[DFT-PBE] Cu3BiS3 [P212121, no. 19], -1.2% (100) biaxial strain: average volume per atom = 20 Å³/atom; vs observed: unstrained Cu3BiS3 (P212121): volume = 19.26 Å³/atom (diffraction)
[DFT (LDA)] Se [P3121, no. 152]: average volume per atom = 23 Å³/atom; vs observed: volume = 27.10 Å³/atom (diffraction)
[DFT-PBE] LiAgC12 [P6/mmm, no. 191]: average volume per atom = 13 Å³/atom
[PET-OMAD-S (machine-learned potential)] SrCuO2 [Cmcm], -0.5% biaxial strain in the (001) plane: average volume per atom = 14 Å³/atom
[PET-OMAD-S+D3(BJ) (machine-learned potential)] Ga5AlP3As3 [Pm, no. 6], +1.2% (010) biaxial strain: average volume per atom = 21 Å³/atom
[DFT-PBEsol] BaPbZrSnO6 [Pmmm, no. 47]: average volume per atom = 14 Å³/atom
[DFT-r2SCAN] Mg3Zn3S5Se [P3m1, no. 156]: average volume per atom = 22 Å³/atom
[MACE-MPA-0 (machine-learned potential)] GeHfO4 [P-6m2]: average volume per atom = 26 Å³/atom; vs observed: GeHfO4 (I41/a): volume = 10.34 Å³/atom (diffraction)